A (111) slab of body-centered cubic K (film 16.6 angstroms in thickness) was studied in GGA-PBE, where its WF equals 2.2 eV. In experiments on K (bcc, Im-3m), the work function is 2.24 eV.
Within PBE+D3, a neutral Sn vacancy in a sheet of SnSb2Te4 (28-atom cell) is found to have a WF of 4.9 eV.
Within LDA, a sheet of 2H-TaS2 (space group P63/mmc) (1 layer) is found to have a WF of 6.2 eV. Experimentally, TaS2 (P63/mmc) has a work function of 5.6 eV.
Within r²SCAN, a (110) slab of NiCoFe$_{2}$ (space group P4/mmm) (film 6.1 angstroms in thickness) is found to have a WF of 4.8 eV.
Within r2SCAN+rVV10, a (110) slab of Mo$_{3}$Ta$_{3}$N$_{4}$ (space group P4mm) (film 6.4 angstroms in thickness) is found to have a WF of 3.7 eV.
A (0001) slab of Ag$_{3}$Zn (space group P6$_{3}$/mmc) (film 11.6 angstroms in thickness) was studied in LDA, where its WF equals 5.0 eV.
Within GGA-PBE, a (111) slab of NiSi$_{2}$ (space group Fm$\bar{3}$m) (film 15.5 angstroms in thickness) is found to have a WF of 4.6 eV. In the lab, NiSi2 (Fm-3m) shows a work function of 5.03 eV.
A thin (11$\bar{2}$0)-oriented layer of Al$_{2}$SrSi$_{2}$ (thickness: approx. 8 Å, indexing: ordered cell, substitution: Y for outermost Sr) was studied in GGA-PBE, where its WF equals 4.0 eV.